Computed values

formula  symmetry  case  observed  functional  remark  result
TiHfCN  R3m  -  -  revTPSS  -  density of states within about 0.2 eV of the Fermi level 0.296 states/eV per atom; mean Fermi velocity 6.750 10⁵ m/s
K2CuBiBr6  Fm-3m  -  -  DFT (PBE)  -  hole mass (harmonic mean over directions) 0.415 m_e
TlAlSb<sub>2</sub>  P-4m2  at the lattice parameters of InAlSb<sub>2</sub>  -  DFT (PBEsol)  -  bulk modulus 50 GPa
ordered InP<sub>0.5</sub>As<sub>0.5</sub>  P-4m2  +1% isotropic strain within the (100) plane  -  DFT-LDA  without LO-TO splitting  highest zone-center phonon frequency 297 cm⁻¹
ordered Sc<sub>0.75</sub>In<sub>0.25</sub>N  C2/m  +1.5% isotropic strain within the (001) plane  -  DFT (PBE)  -  lattice constant a 10.84 Å; lattice constant b 3.288 Å; lattice constant c 5.549 Å; density 5.220 g/cm³; mean distance to the nearest neighbour 2.242 Å; shortest distance from N to its first shell of neighbours 2.211 Å
ordered CdS<sub>0.875</sub>Se<sub>0.125</sub>  P3m1  +3% strain applied along the [1-100] axis  -  DFT-LDA  -  lattice constant a 4.178 Å; lattice constant c 26.57 Å; density 5.086 g/cm³; mean distance to the nearest neighbour 2.508 Å; shortest distance from S to its first shell of neighbours 2.494 Å; longest distance from S to its first shell of neighbours 2.517 Å
Bi<sub>2</sub>TiInO<sub>6</sub>  Amm2  -  -  r²SCAN+rVV10  doubtful: it includes the strain energy of another functional's geometry  formation energy -1.89 eV per atom
Ba<sub>2</sub>HfZrO<sub>6</sub>  P4/mmm  -2.4% (110) biaxial strain, out-of-plane dimension fixed  -  SCAN  -  energy relative to the unstrained cell 24.20 meV/atom; mean in-plane stress, positive in tension -11.26 GPa
AlW  Cmm2  -  -  DFT (PBEsol)  -  volume 15.4 Å³ per atom
VSn<sub>2</sub>S<sub>6</sub>  P-3m1  external pressure of 1 GPa  -  HSEsol  -  net magnetic moment 0.11 μB per atom
Ni<sub>3</sub>Cu<sub>3</sub>Sn<sub>2</sub>  Pm  -  -  WC  -  density of states within about 0.2 eV of the Fermi level 0.485 states/eV per atom
D022 niobium trialuminide  -  +3.6% strain applied along the [001] axis  -  DFT (PBEsol)  -  mean transverse strain -0.423 %
InGa<sub>2</sub>Al<sub>2</sub>Sb<sub>5</sub>  Imm2  +1% isotropic strain within the (100) plane  -  DFT (PBEsol)  -  energy relative to the unstrained cell 1.856 meV/atom; mean in-plane stress, positive in tension 1.018 GPa
Al<sub>3</sub>B<sub>5</sub>N<sub>8</sub>  Cm  -2% strain applied along the [100] axis  -  r2SCAN meta-GGA  -  lattice constant a 9.481 Å; lattice constant b 5.540 Å; lattice constant c 4.823 Å; density 3.442 g/cm³; mean distance to the nearest neighbour 1.632 Å; shortest distance from B to its first shell of neighbours 1.566 Å
wurtzite zinc sulphide  -  -  ZnS (sphalerite, F-43m): electronic permittivity = 5.2, refractive index = 2.37 (at 589 nm, mineral); ZnS (wurtzite, P63mc): size of the birefringence = 0.004 (single crystal, at 1400 nm)  DFT (PBE)  -  lowest optical phonon at the zone centre (negative if imaginary) 67.41 cm⁻¹; mean electronic relative permittivity 5.845; long-wavelength refractive index (mean over directions) 2.418; birefringence (extraordinary less ordinary index) 0.023
SnGe<sub>4</sub>Si  Imm2  +1% isotropic strain within the (001) plane  -  SevenNet-l3i5 (machine-learned potential)  -  volume 25.0 Å³ per atom
HfCo<sub>2</sub>  Fd-3m  -  -  r2SCAN meta-GGA  -  density of states within about 0.2 eV of the Fermi level 0.490 states/eV per atom; spin polarisation near the Fermi level 0.92 %; largest spin moment on one atom 1.220 μB
FeGe<sub>2</sub>SeTe<sub>2</sub>  P3m1  -  -  DFT (PBEsol)  not the ground state  volume 22.0 Å³ per atom
Ba<sub>3</sub>ZrTi<sub>2</sub>O<sub>9</sub>  P4mm  -  -  LAK  -  computed smallest direct gap 2.533 eV
hexagonal Pd2Ge  P-62m  -1.5% biaxial strain in the (0001) plane  -  r²SCAN+rVV10  -  density of states within about 0.2 eV of the Fermi level 0.202 states/eV per atom
WGeSi  C2/m  -1.2% isotropic strain within the (010) plane  -  PET-OMAD-S (machine-learned potential)  -  energy relative to the unstrained cell 5.730 meV/atom; mean in-plane stress, positive in tension -5.536 GPa
Pd2ZnBi  Fm-3m  -  -  DFT (PBEsol)  -  computed band gap 0.00 eV
BaSrHfTiO6  F-43m  -  -  DFT (PBE)  -  static dielectric constant 135.8
LiScO2  Pnma  -  -  r²SCAN0  -  computed band gap 7.11 eV
Ti<sub>2</sub>NbTa<sub>2</sub>C<sub>5</sub>  R3m  -0.75% strain applied along the [0001] axis  -  PET-OMAD-S (machine-learned potential)  -  volume 10.5 Å³ per atom
chlorargyrite (silver(I) chloride)  -  external pressure of 1 GPa  AgCl (Fm-3m) at ambient pressure: melting point = 455 °C (approximate)  r2SCAN meta-GGA  -  hole mass (harmonic mean over directions) 0.694 m_e; melting point 605.2 K
RbFeB<sub>3</sub>O<sub>6</sub>  P-1  -  -  r2SCAN meta-GGA  -  net magnetic moment 0.36 μB per atom
Ba<sub>2</sub>NiMoSe<sub>6</sub>  Fm-3m  external pressure of 3 GPa  -  DFT (PBEsol)  -  volume 23.0 Å³ per atom
α-cesium antimony chloride  P321  external pressure of 4 GPa  Cs3Sb2Cl9 (P321) at ambient pressure: optical gap = 2.86 eV (single crystal, 295 K, UV-vis absorption edge)  HSE06@PBE  -  computed band gap 2.55 eV
Nb<sub>2</sub>S<sub>5</sub>  I4/mmm  -  -  DFT-LDA  -  lattice constant a 6.393 Å; lattice constant c 11.35 Å; density 2.478 g/cm³; mean distance to the nearest neighbour 2.301 Å; shortest distance from Nb to another atom 2.259 Å
Co<sub>2</sub>Ni<sub>2</sub>GeSi<sub>3</sub>  Pm  -  -  r2SCAN meta-GGA  doubtful: it includes the strain energy of another functional's geometry  formation energy -0.37 eV per atom
KFe3F10  Pma2  -  -  r2SCAN meta-GGA  -  net magnetic moment 0.00 μB per atom